First-principles data

Ta₂W₂MoN₅ (#156), +1.6% (0001) biaxial strain
functional: PET-MAD-S 1.6 (machine-learned potential)
volume: 10.6 Å³ per atom

NaFeAs (#129), +2% axial strain in the [001] direction
functional: PET-OMat-S (machine-learned potential)
volume: 18.3 Å³ per atom

Ta2NbN3 (P-6)
functional: DFT (PBEsol)
volume: 11.2 Å³ per atom

ordered Mg₀.₈Zn₀.₂O (#87), -1% (001) biaxial strain
functional: DFT (PBEsol)
volume: 9.3 Å³ per atom

AlB2-type HfB₂ (#191)
functional: PW91
volume: 10.0 Å³ per atom
experiment: volume = 9.90 Å³/atom (diffraction)

ordered Ta₀.₅Nb₀.₅Co₃ (#187)
functional: DFT (r2SCAN)
volume: 11.7 Å³ per atom

TaWSe₈ (#89)
functional: DFT (PBE)
volume: 23.0 Å³ per atom

Nb₃AlC₂ (#194), +2% (0001) biaxial strain
functional: CHGNet 0.3.0 (machine-learned potential)
volume: 13.9 Å³ per atom

T′-phase Pr₂CuO₄, +2.4% (001) biaxial strain
functional: PET-OMat-S (machine-learned potential)
volume: 14.7 Å³ per atom
experiment: unstrained Pr2CuO4 (I4/mmm): volume = 13.69 Å³/atom (diffraction)

ZrFe₆Ga₆ (#71)
functional: PET-OMat-S (machine-learned potential)
volume: 13.8 Å³ per atom

EuLiO₂ (#166)
functional: DFT (PBE)
volume: 16.3 Å³ per atom

cinnabar-type HgTe, external pressure of 0.5 GPa
functional: MS2
volume: 29.4 Å³ per atom
experiment: HgTe (F-43m) at ambient pressure: volume = 34.01 Å³/atom (diffraction)

SnSi₂O₆ (#21)
functional: DFT (PBE)
volume: 16.5 Å³ per atom

Cs₂PtC₂ (#164)
functional: DFT (r2SCAN)
volume: 29.3 Å³ per atom
experiment: volume = 28.71 Å³/atom (diffraction)

Hf2Ta3WC6 (C2), -2% uniaxial strain along [100]
functional: DFT (PBE)
volume: 11.4 Å³ per atom

Pb₃GeSn₂ (#44)
functional: SCAN
volume: 35.8 Å³ per atom

monoclinic Na₃YCl₆
functional: PET-OMat-S (machine-learned potential)
volume: 26.2 Å³ per atom
experiment: volume = 25.23 Å³/atom (293 K, diffraction)

hcp Y, +1.2% (0001) biaxial strain
functional: DFT (r2SCAN)
volume: 34.1 Å³ per atom
experiment: unstrained Y (P63/mmc): volume = 33.01 Å³/atom (diffraction)

ZnPbS2 (P4mm)
functional: optB88-vdW
volume: 24.1 Å³ per atom

ordered Sn₀.₂₅Si₀.₇₅C (#156), +3% (0001) biaxial strain
functional: vdW-DF-cx
volume: 12.6 Å³ per atom

NbMoN₂ (#156)
functional: SevenNet-l3i5 (machine-learned potential)
volume: 10.7 Å³ per atom

GeSi₂N₄ (#11), external pressure of 15 GPa
functional: GFN1-xTB (tight binding)
volume: 11.0 Å³ per atom

low quartz (SiO₂)
functional: DFT (PBEsol)
volume: 12.9 Å³ per atom
experiment: volume = 12.62 Å³/atom (diffraction)

Y₆Co₂Sn (#71)
functional: DFT (PBE)
volume: 25.3 Å³ per atom